Computed values

formula & symmetry & case & functional & computed direct gap E_g,dir [eV] & expt. \\
\hline
WSeTe & - & two-dimensional (2D) nanosheet, both in-plane lattice constants changed by +3% & r2SCAN meta-GGA & 1.111 & - \\
2H-copper(I) gallium oxide & P6_3/mmc & - & DFT (PBE) & 1.375 & CuGaO2 (Pna21): band gap 1.47 eV (powder, diffuse reflectance absorption edge) \\
In4Ga2P3As3 & Cm & -0.5% biaxial strain in the (001) plane & DFT (PBEsol) & 0.237 & - \\
GeSiO4 & Cmmm & +3% uniaxial strain parallel to [100] & GLLB-SC & 5.383 & - \\
Ge4SSe3 & Pm & +0.5% (001) biaxial strain & HSE06@PBE & 1.609 & - \\
W3MoO12 & P4mm & at 8 GPa & DFT-LDA & 0.214 & - \\
Ga2AlPAs2 & Pm & - & GW (G₀W₀@PBEsol) & 1.812 & - \\
SnSi2O6 & C2 & -1.6% (001) biaxial strain & DFT (PBE) & 3.648 & - \\
PbGeO2 & Cm & - & rev-vdW-DF2 & 1.687 & - \\
Sr2HfZrO6 & I4/m & - & PBEsol+U & 3.864 & - \\
W2MoSi6 & C222 & +2.4% (100) biaxial strain & r2SCANh & 1.087 & - \\
K2NiF4-type Ca2GeO4 & I4/mmm & at 10 GPa & r2SCAN meta-GGA & 5.172 & - \\